Fr$_5$Co$_2$O$_7$ (space group Fmm2, orthorhombic) by r2SCANh => band gap by r2SCANh 1.77 eV, excess of the least direct gap over the band gap by r2SCANh 0.34 eV
BaPtTeO6 (space group P312) by PBE => density 6.44 g/cm³, energy above competing phases -67 meV/atom, cohesive energy 4.58 eV/atom
Na$_5$Cu$_3$Au$_2$O$_{10}$ (space group C2/m, monoclinic) by r2SCAN+rVV10 => net magnetic moment 0.00 μB/atom
MnFeF$_6$ (space group P2/c, monoclinic) by r2SCAN+U => largest atomic moment 4.03 μB, magnetisation 0.00 T, lead of parallel spins over the best other order -63.6 meV per magnetic atom
Mn$_3$Cr$_2$S$_8$ (space group Imm2, orthorhombic) by r2SCAN+rVV10 => formation energy -0.94 eV/atom
K$_2$NiAs$_2$ (space group Cmcm, orthorhombic) by r2SCAN+rVV10 => density 3.54 g/cm³, cohesive energy 2.93 eV/atom, states at Fermi level 0.458 per eV per atom
NdMg$_2$Si$_2$ (space group P4/mmm, tetragonal) by PBE => formation energy -0.44 eV/atom
CeIrPtB2 (space group Fdd2) by PBE => shear modulus 39.6 GPa, Young's modulus 110 GPa
Mg$_3$Ni$_2$Sb (space group Fd$\bar{3}$m, cubic) by r2SCAN => formation energy -0.25 eV/atom
LiMgMn$_2$S$_4$ (space group I$\bar{4}$, tetragonal) by r2SCAN (remark: the magnetic order is undecided) => largest atomic moment 3.98 μB, magnetisation 0.62 T, size of the spin polarisation at Fermi level 100 %, lead of parallel spins over the best other order 0.7 meV per magnetic atom
ThTi$_2$H$_6$ (space group R3, rhombohedral) by r2SCAN => volume 9.0 Å³/atom
MnFeIr$_2$ (space group I4/mmm, tetragonal) by r2SCAN => net magnetic moment 0.00 μB/atom
orthorhombic Ca$_3$AsN by PBE => formation energy -1.09 eV/atom
Lu$_3$AlO$_6$ (space group Cmc2$_1$, orthorhombic) by HSE06 => computed band gap 5.75 eV
CaBr$_2$ (calcium dibromide) (space group P2$_1$/c, monoclinic) by r2SCAN+rVV10 => density 3.77 g/cm³, cohesive energy 4.01 eV/atom; vs expt.: CaBr2 (Pnnm): cohesive energy = 259.9 kcal/mol, or 3.757 eV per atom; CaBr2 (orthorhombic, Pnnm): density = 3.353 g/cm³ (298 K)
CuNi2O3 (space group Cmcm) by r2SCAN+U => formation energy -1.07 eV/atom
KYTe2 (space group R-3m) by HSE06 => computed least direct gap 3.03 eV, density 4.46 g/cm³, energy above competing phases -142 meV/atom
Tl$_2$TeI$_2$Br$_4$ (space group I4/m, tetragonal) by HSEsol => volume 34.5 Å³/atom
Na2FeF4 (space group Cmmm) by r2SCAN+rVV10 (remark: the magnetic order is undecided) => net magnetic moment 0.57 μB/atom
elpasolite caesium silver bismuth chloride by PBE => density 4.02 g/cm³, energy above competing phases -7 meV/atom, cohesive energy 2.90 eV/atom
LuPt (space group Pm$\bar{3}$m, cubic) by PBE => shear modulus 43.9 GPa, Young's modulus 118 GPa
defect chalcopyrite HgAl2Se4 (space group I-4) by r2SCAN => volume 26.1 Å³/atom; vs expt.: volume = 24.99 Å³/atom (diffraction)
CsAgTe (space group P63/mmc) by r2SCAN+rVV10 => shear modulus 15.6 GPa, Young's modulus 39.4 GPa
CeWFeB$_6$ (space group Imm2, orthorhombic), NSP calculation by r2SCAN => bulk modulus 253 GPa